Computed values

Task: estimate the PET-OMat-S (machine-learned potential) result for tetragonal SiS<sub>2</sub> in No. 122 (-0.5% uniaxial strain along [100]).
Answer: volume per atom 23 Å³ per atom
Measurements on unstrained SiS2 (I-42d) find a volume of 21.34 Å³/atom (diffraction).

Q: What does HSEsol give for rhombohedral Sc<sub>2</sub>C in No. 166 (on the lattice of Y2C)?
A: The computed band gap E<sub>g</sub> is 0.0 eV.